Computed values

A (010)-oriented surface of m-ZrO2 (7.9 Å thick) was studied in GGA-PBE, where its ionisation energy equals 3.72 eV.

Within r2SCAN meta-GGA, the (11-20) surface of In2PAs (R3m) (4.2 Å film) is found to have an ionisation energy of 5.47 eV.

An atomically thin sheet of SnGeBi4Te8 (C2/m) (2-layer) was studied in r2SCAN meta-GGA, where its ionisation energy equals 5.06 eV.

An atomically thin sheet of ordered Mg0.5Zn0.5Cl2 (P2/m) (2-layer) was studied in PBE+D3(BJ), where its ionisation energy equals 7.89 eV.

Within PBE+D3, a sheet of Sb4Se5S is found to have an ionisation energy of 5.87 eV.

A (11-20)-oriented surface of NaBiTe2 (R-3m) (9.0 Å thick) was studied in HSE06@PBE, where its ionisation energy equals 5.26 eV.

Within PBE+D4, a (010)-oriented surface of BaS2 (C2/c) (4.8 Å thick) is found to have an ionisation energy of 5.28 eV.

Within GGA-PBEsol, an atomically thin sheet of BiSbTe3 (with +0.8% equibiaxial strain applied in the sheet plane) is found to have an ionisation energy of 5.18 eV.

A (11-20)-oriented surface of Ga2NAs (P3m1) (5.4 Å thick) was studied in r2SCAN meta-GGA, where its ionisation energy equals 5.25 eV.

Within GGA-PBE, a (010)-oriented surface of BaGa2As2 (P21/c) (20.2 Å thick) is found to have an ionisation energy of 4.18 eV.

Experimentally, CdF2 (Fm-3m) has an ionisation energy of 11.7 eV (photoemission threshold, UPS). Within GGA-PBE, a (111)-oriented surface of cubic CdF2 (19.0 Å thick) is found to have an ionisation energy of 8.26 eV.

Within PW91, an atomically thin sheet of 3R-MoSSe (2-layer) (remark: doubtful) is found to have an ionisation energy of 5.80 eV.

A sheet of Sc4S3Se3 was studied in GGA-PBE, where its ionisation energy equals 6.49 eV.

A (110)-oriented surface of zircon LuVO4 (5.0 Å thick) was studied in r2SCAN meta-GGA, where its ionisation energy equals 7.93 eV.

The (11-20) surface of Ge7C (P3m1) (3.8 Å film) was studied in GGA-PBEsol, where its ionisation energy equals 4.77 eV.

When TiO2 (P42/mnm) is measured, the ionisation energy is 7.57 eV (single crystal, (001) face, UPS work function plus XPS valence-band edge). Within r2SCAN meta-GGA, a (001)-oriented surface of TiO2(B) (12.5 Å thick) is found to have an ionisation energy of 7.22 eV.

Within GGA-PBEsol, the (11-20) surface of Al2NP (P3m1) (3.5 Å film) is found to have an ionisation energy of 5.76 eV.

Within GGA-PBE, a (110)-oriented surface of Ba2AgSb (Fm-3m) (5.9 Å thick) is found to have an ionisation energy of 2.71 eV.

A (11-20)-oriented surface of InGaAsP (P3m1) (8.3 Å thick) was studied in GGA-PBE, where its ionisation energy equals 5.27 eV.

Within revTPSS, a sheet of B4C2SeS (remark: doubtful) is found to have an ionisation energy of 4.17 eV.

Within r2SCAN meta-GGA, an atomically thin sheet of SnPb3O4 (I4mm) (2-layer) (remark: doubtful) is found to have an ionisation energy of 4.98 eV.

A (11-20)-oriented surface of AlHfN2F (P-6m2) (11.6 Å thick) was studied in revPBE, where its ionisation energy equals 3.91 eV.

Within PBE+D3, a (100)-oriented surface of SnMgO2 (P4/nmm) (6.2 Å thick) is found to have an ionisation energy of 5.52 eV.

A (11-20)-oriented surface of CaHfO2F2 (R3m) (3.7 Å thick) was studied in GGA-PBEsol, where its ionisation energy equals 5.88 eV.